First-principles data

formula	symmetry	system	functional	calculated lowest direct bandgap [eV]	lab value
Li7NaO4	Cm, No. 8	-0.5% biaxial strain parallel to (010)	revTPSS	4.393	-
cubic perovskite AlLaO3	-	(110) in-plane biaxial strain of +3%, no out-of-plane cell relaxation	HSE06@PBE	5.067	unstrained AlLaO3 (perovskite, R-3c): band gap = 5.6 eV
NbO5V	Cm, No. 8	+2.4% biaxial strain parallel to (010)	DFT (PBEsol)	2.047	-
hexagonal BN	-	uniaxial [1-100] strain of -1.5%	PBE0@PBE	5.629	BN (hexagonal (h-BN), P63/mmc): smallest direct gap = 6.4 eV (film, 300 K, photocurrent spectroscopy)
LuNbO4	P-4m2, No. 115	at a pressure of 20 GPa	HSE06 hybrid DFT	3.562	-
HfZrTiS6	P3m1	on the lattice of HfZrTiSe6	PBE+D3(BJ)	0.540	-
HfO8Sn3	P2/m, No. 10	-	PBE0@PBE	4.106	-
C	Fd-3m, No. 227	-0.5% biaxial strain parallel to (001)	GW (G0W0@PBE)	7.364	unstrained C (diamond, Fd-3m): smallest direct gap = 7.3 eV (Γ25'v to Γ15c)
AuCl6Tl2Y	Fm-3m, No. 225	-	DFT (PBE)	2.522	-
HfSe4Zr	-	freestanding sheet, in-plane strain: +2.4%, biaxial	HSE06@PBE	1.598	-
AlO3Sc	R32, No. 155	-	PBE0	7.129	-
zinc blende GaN	-	-	r2SCAN meta-GGA	2.168	band gap = 3.3 eV (zincblende, 0 K, direct)
Al2LuO6Sc	P21/c, No. 14	at a pressure of 3 GPa	rev-vdW-DF2	3.117	-
Ba2O6TiZr	P4/mmm, No. 123	sheared by +1.5% between the [001] and [110] axes	DFT (PBE)	2.263	-
La2ScGaO6	P21/c	on the lattice of La2ScInO6	DFT (PBEsol)	4.108	-
As2O7Zn2	C2/m, No. 12	-1.2% biaxial strain parallel to (010)	PBE+D3(BJ)	2.146	-